First-principles data

HSE12s run on UBi₂ in Pnma finished: calculated band-gap energy = 0.00 eV [lab value: UBi2 (P4/nmm): band gap 0 eV (a metal, no gap)]
DFT-PBEsol run on LaGaH6 in R-3m finished: calculated band-gap energy = 0.00 eV
hybrid DFT (HSE06) run on YCoGe in P6₃/mmc, on the lattice of UCoGe finished: calculated band-gap energy = 0.00 eV [lab value: unstrained YCoGe (Pnma): band gap 0 eV (a metal, no gap)]
hybrid DFT (HSE06) run on Pt3Cu4 in R3m, -2% biaxial strain in the (0001) plane finished: calculated band-gap energy = 0.00 eV
DFT (LDA) run on Ca₂SnO₄ in Pbam, +3% biaxial strain in the (010) plane finished: calculated band-gap energy = 2.53 eV [lab value: unstrained Ca2SnO4 (Pbam): band gap 5.05 eV]
r2SCAN+rVV10 run on ordered Al₀.₂₅Ga₀.₇₅SnS in Pm, at 3 GPa finished: calculated band-gap energy = 0.00 eV
DFT-PBEsol run on ZrV₃ in P4/nmm finished: calculated band-gap energy = 0.00 eV
r2SCAN+rVV10 run on TiSe2 in P63mc, -2% biaxial strain in the (0001) plane finished: calculated band-gap energy = 0.00 eV [lab value: unstrained TiSe2 (P-3m1): band gap 0.07 eV]
HISS+SOC run on ScZr4TiPb4 in P4/m finished: calculated band-gap energy = 0.00 eV
hybrid DFT (HSE06) run on ordered MoSSe₀.₅Te₀.₅, two-dimensional structure, +1.6% biaxial strain in its plane finished: calculated band-gap energy = 1.73 eV
DFT (r2SCAN) run on YRh₆Ge₄ in P6̄m2 finished: calculated band-gap energy = 0.00 eV
hybrid DFT (HSE06) run on CaRhO₆Br in P312 finished: calculated band-gap energy = 2.60 eV